With r2SCAN meta-GGA, we obtain for Nd3RuO7 [Amm2, No. 38] a μ_net without 4f moments of 0.00 μB per formula unit. With r2SCAN+rVV10, we obtain for CsAuTe [Pmma, No. 51] a B/G ratio of 2.29, a compressional wave velocity of 2.02 km/s, a transverse sound velocity of 1.06 km/s, a Debye velocity of 1.19 km/s, a Debye temperature of 104 K and a minimum lattice thermal conductivity of 0.20 W m-1 K-1. With r2SCAN shifted to the HSE06 gap, we obtain for scotlandite (lead sulfite) a static refractive index n(0) of 2.04, a clamped-ion dielectric permittivity ε(∞) of 4.16, a refractive index at 589 nm of 2.09, a zero-frequency electronic birefringence Δn(0) of 0.032, a birefringence value (Δn) at λ = 589 nm of 0.035 and a constringence of 28. Experimentally, it has a refractive index of 2.052 (at 589 nm, immersion liquids). Calculations on Sr2PtBr8 [C2/m, No. 12] with r2SCAN+rVV10 yield a hole effective mass along the b axis of 0.83 m_0, an out-of-plane hole effective mass (⊥ ab) of 2.3 m_0 and a m*h,a of 25 m_0. With r2SCAN+U, we obtain for Ca2FeTa2O8 [C2/c] a net spin moment of 0.31 μB per atom. With r2SCAN meta-GGA, we obtain for ScAu6Zn6 [Immm, No. 71] a smallest zinc–zinc separation d_min of 2.59 Å, a nearest-neighbour Au–Zn distance of 2.67 Å and a nearest-neighbour Sc–Au distance of 2.94 Å. With r2SCAN meta-GGA, we obtain for ScAl7 [Fm-3m] a reflectivity at 450 nm of 74 %, a reflectivity at 550 nm of 76 %, a reflectivity at 633 nm of 77 % and a reflectivity at 650 nm of 78 %. Calculations on Sc4AuGeC [Cmcm, No. 63] with r2SCAN meta-GGA yield a resistivity × MFP, worst axis of 68.7 ×10⁻¹⁶ Ω m². With r2SCAN meta-GGA, we obtain for Sr8Sc [I4/mmm] a DOS at the Fermi level of 1.13 per eV per atom. With r2SCAN meta-GGA, we obtain for TaNbO5 [Cc] a shear modulus μ of 47.0 GPa, an E of 124 GPa, a negative ratio of transverse to axial strain of 0.32, a density of 6.45 g cm⁻³, an inverse volume compressibility of 97.4 GPa and an elastic anisotropy index Aᵁ of 1.1. Calculations on CsCoUS3 [Cmcm] with HSE06 hybrid DFT yield a computed VBM–CBM gap of 1.81 eV. With r2SCAN meta-GGA, we obtain for Tl2Ga2Sb2O7 [P-3m1, No. 164] a Tl-site Vzz of 2.10 ×10²¹ V/m², a thallium electric field gradient (EFG) asymmetry parameter of 0.00, a Ga-site Vzz of -1.40 ×10²¹ V/m², a gallium electric field gradient (EFG) asymmetry parameter of 0.00, a magnitude of the Ga quadrupole coupling constant of 5.79 MHz and a highest nuclear quadrupole resonance frequency of gallium of 2.90 MHz.